Calculated properties

The (11-20) surface of SnSi3 (P3m1) (6.0 Å film, hydrogen-capped) was studied in DFT (r2SCAN), where its electron affinity equals 2.96 eV.
Within HSE06@PBE, a nanosheet of ordered AlTe<sub>0.5</sub>Se<sub>0.25</sub>S<sub>0.25</sub> is found to have a calculated bandgap of 2.07 eV.
Within DFT (PBE), PdPtTe<sub>4</sub> (C2/m, no. 12) is found to have an average bond length from Pd to its 6 closest atoms of 2.740 angstrom and an average bond length from Pt to its 6 closest atoms of 2.721 angstrom.
Within DFT (PBE), the (111) fcc nickel surface (film 8.1 angstroms in thickness) is found to have a work function of 5.06 eV. When it is measured, the work function is 5.35 eV (fcc, (111) face).